First-principles data

With GGA-PBEsol, we obtain for arsenic substituting for silicon (site 1 of 3) in tetragonal GeSi₅ (space group #119) (1 in 25) a unit cell dimension a of 3.873 angstrom, a lattice constant c of 16.46 angstrom, an average distance from the dopant site to its 4 nearest neighbors of 2.454 angstrom and a volumetric strain based on volume per atom of 0.112 %.
Calculations on bismuth substituting for antimony in trigonal Ge₂SbGaTe₄Se (space group #156) (1 in 4) with rVV10 yield a unit cell dimension a of 4.227 angstrom, a lattice constant c of 16.91 angstrom, an average distance from the dopant site to its 6 nearest neighbors of 3.168 angstrom and a volumetric strain based on volume per atom of 0.682 %.
With GGA-PBE, we obtain for a 2D form of BiSb₃Te₆ a unit cell dimension a of 4.328 angstrom, a unit-cell parameter b of 7.503 angstrom and a vertical height h between the lowest and highest atoms of 7.472 angstrom.
Calculations on EuB6 (space group Pm-3m) with GGA-PBEsol yield a unit cell dimension a of 4.128 angstrom. Experimentally, EuB6 (Pm-3m) has a = 4.17 Å (cubic).
With r²SCAN, we obtain for scandium substituting for zirconium in orthorhombic ordered Hf₀.₅Zr₀.₅O₂ (space group #31) (1 in 4) a unit cell dimension a of 3.227 angstrom, a unit-cell parameter b of 9.701 angstrom, a lattice constant c of 4.846 angstrom, an average distance from the dopant site to its 6 nearest neighbors of 2.119 angstrom and a volumetric strain based on volume per atom of -0.012 %.
Calculations on rhombohedral AlInO₃ (space group #161) with DFT-LDA yield a unit cell dimension a of 5.100 angstrom and a lattice constant c of 13.19 angstrom.
Calculations on monoclinic Cd₅HgS₃Te₃ (space group #6) with GGA-PBE yield a unit cell dimension a of 7.685 angstrom, a unit-cell parameter b of 4.458 angstrom, a lattice constant c of 10.87 angstrom, a density ρ of 5.537 g/cm^3, an average nearest-neighbor distance of 2.649 angstrom and a ∠(a, c) of the conventional cell of 90.47 °.
With GGA-PBEsol, we obtain for alpha-nickel(II) sulfide a unit cell dimension a of 3.406 angstrom, a lattice constant c of 5.078 angstrom, a density ρ of 5.910 g/cm^3, an average nearest-neighbor distance of 2.340 angstrom and a minimum nearest-neighbour distance of 2.340 angstrom. In the lab, it shows a = 3.427, c = 5.311 Å (NiAs type) and a density of 5.5 g/cm³ (NiAs type).
With GGA-PBEsol, we obtain for Cd substituting for Al in Cu2GaAlO4 (space group C2/m) (under +2.4% of biaxial strain in the (10-10) plane, 1 in 4) a unit cell dimension a of 5.120 angstrom, a unit-cell parameter b of 2.979 angstrom, a lattice constant c of 11.62 angstrom, an average distance from the dopant site to its 6 nearest neighbors of 2.173 angstrom and a volumetric strain based on volume per atom of 3.210 %.
Calculations on CdI2-type magnesium bromide (space group #164) with PBE+D3(BJ) yield a unit cell dimension a of 3.814 angstrom, a lattice constant c of 6.263 angstrom, a density ρ of 3.875 g/cm^3, an average nearest-neighbor distance of 2.670 angstrom and a mean layer spacing of 6.263 angstrom. When it is measured, a = 3.822, c = 6.269 Å (hexagonal) and the density is 3720 kg/m³ (298 K).
With DFT-LDA, we obtain for tetragonal Ba₂TiRuO₆ (space group #123) a unit cell dimension a of 5.585 angstrom, a lattice constant c of 3.882 angstrom, a density ρ of 7.125 g/cm^3, an average nearest-neighbor distance of 2.114 angstrom and an average distance d_avg from Ba to the 12 nearest atoms of 2.777 angstrom.
Calculations on cubic TeS₃ (space group #229) with GGA-PBE yield a unit cell dimension a of 5.509 angstrom.
With GGA-PBE, we obtain for CdIn4As4S (space group R3m) a unit cell dimension a of 4.349 angstrom, a lattice constant c of 53.08 angstrom, a density ρ of 5.177 g/cm^3, an average nearest-neighbor distance of 2.633 angstrom and a minimum nearest-neighbour distance of 2.541 angstrom.
With r²SCAN, we obtain for Al substituting for Si (site 3 of 3) in Ti3Ta2Si3 (space group Ama2) (1 in 12) a unit cell dimension a of 5.165 angstrom, a unit-cell parameter b of 7.531 angstrom, a lattice constant c of 12.95 angstrom, an average distance from the dopant site to its 11 nearest neighbors of 2.760 angstrom and a volumetric strain based on volume per atom of 0.650 %.
With r²SCAN, we obtain for orthorhombic KHg₂ (space group #74) a unit cell dimension a of 5.197 angstrom, a unit-cell parameter b of 7.956 angstrom, a lattice constant c of 9.152 angstrom, a density ρ of 7.728 g/cm^3, an average nearest-neighbor distance of 3.227 angstrom and a minimum nearest-neighbour distance of 3.052 angstrom. In experiments on it, a = 5.16, b = 8.1, c = 8.77 Å (diffraction, on the paper's own axes) and the density is 7.95 g/cm³ (α, KHg2 type, orthorhombic).
With GGA-PBEsol, we obtain for gallium on a lattice site in α-tin (1 in 32) a unit cell dimension a of 6.504 angstrom, an average distance from the dopant site to its 4 nearest neighbors of 2.650 angstrom and a volumetric strain based on volume per atom of -1.516 %.
With r²SCAN, we obtain for monoclinic ordered Sn₀.₇₅Ge₀.₂₅O₂ (space group #12) a unit cell dimension a of 9.291 angstrom, a unit-cell parameter b of 6.246 angstrom and a lattice constant c of 4.694 angstrom.
With GGA-PBEsol, we obtain for monoclinic In₃GaPAs₃ (space group #6) a unit cell dimension a of 5.934 angstrom, a unit-cell parameter b of 4.190 angstrom, a lattice constant c of 16.78 angstrom, a density ρ of 5.334 g/cm^3, an average nearest-neighbor distance of 2.516 angstrom and a ∠(a, c) of the conventional cell of 90.06 °.
Calculations on Si substituting for P (next to 2 Al and 2 Ga) in Ga2AlPAs2 (space group Pm) (1 in 4) with GGA-PBEsol yield a unit cell dimension a of 6.875 angstrom, a unit-cell parameter b of 3.963 angstrom, a lattice constant c of 9.735 angstrom, an average distance from the dopant site to its 4 nearest neighbors of 2.405 angstrom and a volumetric strain based on volume per atom of 0.908 %.
Calculations on orthorhombic PdNiSi₂ (space group #31) with GGA-PBE yield a unit cell dimension a of 3.408 angstrom, a unit-cell parameter b of 5.435 angstrom, a lattice constant c of 5.921 angstrom, a density ρ of 6.701 g/cm^3, an average nearest-neighbor distance of 2.357 angstrom and a minimum nearest-neighbour distance of 2.357 angstrom.
With GGA-PBE, we obtain for zinc-blende gallium arsenide (space group #216) a unit cell dimension a of 5.746 angstrom, a density ρ of 5.065 g/cm^3, an average nearest-neighbor distance of 2.488 angstrom and an average distance d_avg from As to the 4 nearest atoms of 2.488 angstrom. In the lab, GaAs (F-43m) shows a = 5.653 Å (sphalerite, 298 K) and a density of 5.3161 g/cm³ (298 K, given as specific gravity).
Calculations on GaAl3O6 (space group R3) with GGA-PBE yield a unit cell dimension a of 4.872 angstrom and a lattice constant c of 13.24 angstrom.
With GGA-PBE, we obtain for aluminum substituting for germanium in monoclinic ordered Ge₀.₂Si₀.₈ (space group #12) (1 in 6) a unit cell dimension a of 6.760 angstrom, a unit-cell parameter b of 3.906 angstrom, a lattice constant c of 16.19 angstrom, an average distance from the dopant site to its 4 nearest neighbors of 2.448 angstrom and a volumetric strain based on volume per atom of 0.219 %.
Calculations on lanthanum substituting for lutetium (13-fold site) in hexagonal Lu₈Te (space group #189) (1 in 24) with r²SCAN yield a unit cell dimension a of 8.991 angstrom, a lattice constant c of 3.696 angstrom, an average distance from the dopant site to its 13 nearest neighbors of 3.550 angstrom and a volumetric strain based on volume per atom of 1.093 %.